First-principles data

GeMgN₂ [P3m1], under 12 GPa by PBE+D3(BJ) => V/N 11.1 Å³ per atom
C₂SiTaTi₂ [P6₃mc] by LAK (remark: doubtful: it includes the strain energy of another functional's geometry) => E_f -0.77 eV atom⁻¹
HfZrN2 [P-6m2] by PET-MAD-S 1.6 (machine-learned potential) => V/N 11.8 Å³ per atom
CoRuSi₂ [P2₁], (001)-plane biaxial strain: -3%, cell clamped out of plane by PBEsol => net magnetization 0.00 μB/atom
MoReS4, sheet, -1.6% biaxial strain in its plane by PBE => mean nearest-neighbor separation 2.393 Å, separation of the outermost nuclei along the surface normal 3.329 Å, shortest Mo–neighbor distance in the first coordination shell 2.407 Å, longest Mo bond length in the first coordination shell 2.455 Å
N₇Sc₄Y₃ [Cm] by PBE => total energy with respect to the C2/m configuration with 48% unlike-atom pairs 2.807 meV/atom
HLiO [P4/nmm], biaxially strained by -1% in the (001) plane by LDA => hole eff. mass (directional harmonic avg.) 1.645 m_e, E_strained − E_unstrained 0.466 meV/atom, average in-plane stress (σxx + σyy)/2 (tensile > 0) -0.891 GPa
Sr2RuNbO6 [I4/m], +0.75% biaxial strain in the (001) plane by PBEsol+D3(BJ)-ATM => density of states within about 0.2 eV of the Fermi energy 0.333 states/eV per atom, spin polarization around the Fermi energy -69.80 %, largest local spin magnetic moment μ_spin 0.565 μB, E_strained − E_unstrained 1.626 meV/atom, average in-plane stress (σxx + σyy)/2 (tensile > 0) 2.723 GPa
Mo₇Ru [P2/m] by PET-OMat-S (machine-learned potential) => E_f 0.06 eV atom⁻¹
hexagonal CuSe by PET-OMAD-S (machine-learned potential) => V/N 19.4 Å³ per atom [measured: volume 19.31 Å³/atom (diffraction)]
AlAsGaSb [P3m1] by PBEsol => lowest optical phonon frequency at Γ (imaginary shown as negative) 45.96 cm-1
Ge₄Ni₃Pd [Pm], under 3 GPa by PBE => V/N 14.2 Å³ per atom
MoTe2 [Pa-3] by r2SCAN => density of states within about 0.4 eV of the Fermi energy 0.308 states/eV per atom, spin polarization around the Fermi energy -86.92 %, largest local spin magnetic moment μ_spin 2.095 μB
CdMnTe₂ [I4̄2d] by PET-OMat-S (machine-learned potential) (remark: not the ground state) => total-energy difference E − E_P3̄m1 -113.5 meV/atom
BaO₃Ti [Amm2], biaxially strained by +1.2% in the (001) plane by PBEsol => hole eff. mass (directional harmonic avg.) 1.206 m_e, E_strained − E_unstrained 3.628 meV/atom, average in-plane stress (σxx + σyy)/2 (tensile > 0) 3.942 GPa
CoCu₂Ni [R3̄m] by PBEsol => E_f 0.08 eV atom⁻¹
Mo4S3Se4Te [P3m1] by r2SCAN+D3(BJ) => conduction-band effective mass 0.56 m_e
Al₅As₃GaP₃ [P3m1] by PET-OMat-S (machine-learned potential) => single-crystal elastic constant C44 37.97 GPa, νH 0.252, empirically predicted hardness HV 6.489 GPa, longitudinal sound speed in the polycrystalline material 6.312 km/s, transverse sound velocity vt of the polycrystalline aggregate 3.632 km/s, Debye temperature ΘD from the average sound velocity 427.3 K
ordered Ge₀.₄Si₀.₆ [R3m], biaxially strained by +1% in the (0001) plane by PBEsol => V/N 21.4 Å³ per atom
ordered InSe₀.₅S₀.₅ [R3m] by r2SCAN+D3(BJ) => E_f -0.70 eV atom⁻¹
Ga₂InLuO₆ [P3̄m1] by PBEsol => hole eff. mass (directional harmonic avg.) 1.991 m_e
Co₂GaRe [Fm3̄m] by PBE => net magnetization 0.84 μB/atom
IrSi [F4̄3m], under 12 GPa by PBEsol (remark: without LO-TO splitting) => ω_max(Γ) 463 cm-1
CoGeNiSi [Pm] by PBE (remark: doubtful: it includes the strain energy of another functional's geometry) => E_f -0.35 eV atom⁻¹
O₈SnTi₃ [Cmmm] by r2SCAN0 => calculated lowest direct bandgap 4.476 eV
SnGeSi2O8 [Pm] by r2SCAN+D3(BJ)-ATM => E_f -2.30 eV atom⁻¹
ordered Si₀.₅Ge₂.₅N₄ [Pm] by PBEsol => conduction-band effective mass 0.28 m_e
cubic HfO₂ [Fm3̄m] by TPSS => conduction-band effective mass 0.83 m_e
Pb₄S₂SeTe [Cmmm], under uniaxial strain of +1% in the [010] direction by PET-OMat-S (machine-learned potential) => E_strained − E_unstrained 0.926 meV/atom, uniaxial stress (+ tensile, − compressive) 0.990 GPa
CoCu₄ [R3̄m] by PET-OMat-S (machine-learned potential) => lowest optical phonon frequency at Γ (imaginary shown as negative) 67.88 cm-1
HfSSe₃Sn [Pm] by PBE+D3(BJ) (remark: doubtful) => density of states within about 0.2 eV of the Fermi energy 0.187 states/eV per atom
AgCu₂Sn [Amm2], (100)-plane biaxial strain: +2%, cell clamped out of plane by LDA => density of states within about 0.2 eV of the Fermi energy 0.266 states/eV per atom